Calculated properties

[r²SCAN+rVV10] ScBiS2 (P2/c, monoclinic): calculated bandgap = 0.0 eV
[hybrid DFT (HSE06)] PdK2RbF5 (P4/mbm, tetragonal): calculated bandgap = 4.7 eV
[GW (G₀W₀@r²SCAN)] Bi2MgCaSr (Cmc21, orthorhombic): calculated bandgap = 1.0 eV
[hybrid DFT (HSE06)] U2CeRb3Se6 (C2/m, monoclinic): calculated bandgap = 1.0 eV
[hybrid DFT (HSE06)] V9Te8 (P1, triclinic): calculated bandgap = 0.8 eV
[DFT (r2SCAN)] AlPS4 (I-4, tetragonal): calculated bandgap = 2.8 eV
[hybrid DFT (HSE06)] PtNi3 (Pmm2, orthorhombic): calculated bandgap = 0.0 eV
[hybrid DFT (HSE06)] phenacite (Be2SiO4): calculated bandgap = 7.9 eV [experiment: band gap = 8.5 eV (single crystal, 300 K, estimate from VUV reflection and luminescence excitation spectra)]
[hybrid DFT (HSE06)] Ca5Ge2N6 (C2/c, monoclinic): calculated bandgap = 3.2 eV
[hybrid DFT (HSE06)] IrBaTeO6 (P312, trigonal): calculated bandgap = 1.8 eV
[r²SCAN+rVV10] Bi2Sn2Ba3 (C2/m, monoclinic): calculated bandgap = 0.0 eV
[r²SCAN+rVV10] Bi2CuSr (P4/nmm, tetragonal): calculated bandgap = 0.0 eV